Compound & Space group & System & Method & Remark & Result & measured \\
\hline
L12 Cu3Al & Pm-3m & - & r²SCAN & - & average volume per atom 12.1 Å³/atom & - \\
Y7InO12 & Pm & - & r2SCAN0 & - & computed band-gap energy 5.07 eV & - \\
CsCl-type MnNi & - & - & MACE-MPA-0 (machine-learned potential) & - & average volume per atom 12.6 Å³/atom & volume = 13.23 Å³/atom (diffraction) \\
perovskite GaYO$_{3}$ & - & - & MACE-MPA-0+D3(BJ) (machine-learned potential) & - & average volume per atom 11.2 Å³/atom & - \\
Pb5Si3 & Amm2 & - & r2SCAN+SOC & - & formation energy per atom 0.34 eV per atom & - \\
MgCd4SeTe4 & Imm2 & - & PET-OMat-S (machine-learned potential) & - & formation energy per atom -0.59 eV per atom & - \\
PtMo$_{2}$Nb & P4/mmm, #123 & - & PBEsol+SOC & - & computed band-gap energy 0.00 eV & - \\
RbNaZn$_{2}$Sb$_{2}$ & P$\bar{3}$m1 & - & PBEsol+D3 & doubtful: it relaxed to a cell whose proportions differ from the given one's by over 8% & average volume per atom 26.9 Å³/atom & - \\
Ta4MoPd & P4/mmm & - & LDA & - & near-Fermi-level density of states (DOS, window half-width ≈ 0.2 eV) 0.925 states/eV per atom & - \\
Ca3YLu2Ir6 & Cmmm & - & r²SCAN & - & formation energy per atom -0.59 eV per atom & - \\
CdPd$_{5}$Se & P4/mmm, #123 & - & GGA-PBEsol & - & average volume per atom 15.9 Å³/atom & - \\
GaIn$_{6}$As$_{3}$Sb$_{4}$ & Cm, #8 & at 4 GPa & HSE & - & computed band-gap energy 0.48 eV & - \\
In$_{3}$CuRh$_{2}$Mg$_{3}$ & P-62m, #189 & - & GGA-PBEsol & - & formation energy per atom -0.28 eV per atom & - \\
Mg$_{3}$BaTe$_{4}$ & P4/mmm, #123 & - & GGA-PBEsol & - & lowest ω$_{opt}$(Γ) (< 0 if imaginary) -64.59 cm⁻¹ & - \\
Al$_{2}$In$_{3}$Ti$_{3}$ & P-62m, #189 & - & r²SCAN & - & average volume per atom 18.5 Å³/atom & - \\
wurtzite ZnS & P6$_{3}$mc, #186 & -2.4% uniaxial strain along [11-20] & GGA-PBEsol & without LO-TO splitting & top zone-centre optical mode 339 cm⁻¹ & unstrained ZnS (F-43m): highest zone-centre phonon = 277 cm⁻¹ (Raman scattering at room temperature) \\